Calculated properties

compound	space group	system	experimental value	method	remark	result
InAl3O6	R3	-	-	PBE0@PBE	-	computed Eg 6.2 eV
rutile-type ZrO2	-	-	ZrO2 (monoclinic, P21/c): formation enthalpy = -261.5 kcal/mol (298 K)	optB86b-vdW	doubtful: it includes the strain energy of another functional's geometry	E_form -3.6 eV per atom
cubic Ba-Nd-In compound Ba2NdIn	Fm-3m, cubic	-	-	MACE-MPA-0 (machine-learned potential)	-	second-order elastic constant C11 18.14 GPa; second-order elastic constant C12 23.42 GPa; second-order elastic constant C44 18.58 GPa
tetragonal Fe-Ga compound FeGa3	P42/mnm, tetragonal	+3% biaxial strain in the (001) plane	unstrained FeGa3 (P42/mnm): volume = 16.07 Å³/atom (diffraction)	PET-MAD-S 1.6+D3(BJ) (machine-learned potential)	-	V/N 16 Å³/atom
cubic calcium zinc oxide Ca3ZnO4	Pm-3m, cubic	-	-	PBEsol	-	V/N 13 Å³/atom
AlB2-type MgB2	P6/mmm, hexagonal	at 9 GPa	-	PBE	-	ΔV/V -5.444 %
In3GaSe2S2	P3m1	-3% biaxial strain in the (0001) plane	-	r2SCAN+rVV10	-	computed direct band gap 1.628 eV
trigonal SnSi7C4Ge4	P3m1, trigonal	+0.8% biaxial strain in the (0001) plane	-	GFN1-xTB (tight binding)	-	V/N 17 Å³/atom
Al4B2N3P3	P3m1	-	-	SCAN	-	DOS near EF (about ±0.4 eV) 0.178 states/eV per atom
tetragonal HfSiTe	P4/nmm, tetragonal	+3% uniaxial strain along [110], other dimensions held	-	PBE+D3(BJ)	-	computed Eg 0.0 eV
trigonal strontium magnesium niobium oxide Sr3MgNb2O9	P-3m1, trigonal	+1% uniaxial strain along [11-20], other dimensions held	-	RPBE	-	electron effective mass 0.70 m₀
rhombohedral strontium aluminum tin oxide SrAl2SnO6	R32, rhombohedral	at 7.5 GPa	-	PBE0@PBE	-	computed direct band gap 2.993 eV
monoclinic Cu-Ni-Sn-Bi compound CuNi3Sn2Bi	Cm, monoclinic	-1% uniaxial strain along [001]	-	PBEsol	-	a-axis length 11.97 Å; cell parameter along the b axis 4.003 Å; lattice parameter c 5.173 Å; ρ 9.691 g cm⁻³; avg. NN distance rNN 2.514 Å; minimum distance from Bi to its nearest neighbors 2.526 Å
tetragonal cadmium cobalt oxide CdCoO3	P4/mmm, tetragonal	started as P4/mbm	-	LAK	-	total magnetic moment per atom 0.5 μB per atom
monoclinic cadmium hafnium oxide CdHfO3	Cm, monoclinic	-	-	r2SCAN	doubtful: it includes the strain energy of another functional's geometry	E_form -2.7 eV per atom
hexagonal strontium copper nitride SrCuN	P63/mmc, hexagonal	-	-	PBEsol	-	bulk modulus 97 GPa
w-BN	-	+1.5% uniaxial strain along [0001]	unstrained BN (hexagonal, P63/mmc): band gap = 6.4 eV (approximate)	r2SCAN	-	computed Eg 5.7 eV
orthorhombic iron cobalt manganese oxide Fe2Co2MnO8	C2221, orthorhombic	-	-	PBE+U	-	total magnetic moment per atom 0.4 μB per atom
PtNi3Ge4	R3	-	-	LDA	-	E_form -0.2 eV per atom
tetragonal SiO2	I-4, tetragonal	+1.5% biaxial strain in the (110) plane	unstrained SiO2 (phase not stated): band gap = 9.0 eV (indirect)	HSE06@PBE	-	computed Eg 7.3 eV
monoclinic hafnium zirconium titanium nitride Hf2ZrTiN4	C2/m, monoclinic	+1.5% shear strain between [001] and [010]	-	PBEsol	-	DOS near EF (about ±0.2 eV) 0.356 states/eV per atom; E_strained − E_unstrained 1.329 meV/atom; shear stress τ 2.590 GPa
hexagonal lanthanum aluminum carbide LaAl3C3	P63/mmc, hexagonal	+2.4% biaxial strain in the (0001) plane	-	PBE	-	DOS near EF (about ±0.4 eV) 0.145 states/eV per atom
trigonal zirconium manganese silicide Zr3Mn8Si	P3m1, trigonal	+1.2% uniaxial strain along [0001]	-	PBEsol	-	average transverse strain -0.401 %
Ba2LaSbO6	C2/m	at 6 GPa	-	PBEsol	-	a-axis length 10.37 Å; cell parameter along the b axis 5.974 Å; lattice parameter c 6.070 Å; ρ 6.834 g cm⁻³; avg. NN distance rNN 2.159 Å; minimum distance from La to its nearest neighbors 2.309 Å
α-Ta5Si3	I4/mcm	-	volume = 15.76 Å³/atom (diffraction)	PBE	-	V/N 16 Å³/atom
monoclinic As3Sb	Pm, monoclinic	-	-	PBEsol	-	Hill-averaged shear modulus GH 29.55 GPa; Young's modulus (Voigt–Reuss–Hill average) 74.41 GPa; isotropic Poisson ratio (VRH) 0.259; vL (polycrystal) 3.837 km s⁻¹; transverse wave speed cT in a polycrystalline solid 2.188 km s⁻¹; elastic Debye temperature θD 253.4 K
rhombohedral magnesium cadmium mercury telluride MgCd3Hg3Te7	R3m, rhombohedral	+2% biaxial strain in the (0001) plane	-	PBEsol	-	a-axis length 4.693 Å; lattice parameter c 77.21 Å; ρ 6.281 g cm⁻³; avg. NN distance rNN 2.823 Å; minimum distance from Hg to its nearest neighbors 2.832 Å; longest center-to-vertex distance in the Hg coordination polyhedron 2.848 Å
tetragonal K2SbNbO6	P4/mmm, tetragonal	-	-	PBEsol	-	computed Eg 0.6 eV
trigonal In3SbAs2	P3m1, trigonal	-	-	LAK	-	V/N 32 Å³/atom
rhombohedral Ba2BiTaO6	-	-	Ba2BiTaO6 (R-3): band gap = 3.2 eV (film, 40 nm, optical absorption)	r2SCAN	-	computed Eg 2.9 eV
tetragonal lead aluminum hafnium oxide PbAl2HfO6	P4/mmm, tetragonal	-	-	MS2	-	directionally averaged hole effective mass (harmonic mean) 0.443 m₀
tetragonal ZnSiAs2	I-42d, tetragonal	on the lattice of CdSiAs2	unstrained ZnSiAs2 (I-42d): band gap = 1.7 eV	HSE06@PBE	-	computed Eg 1.0 eV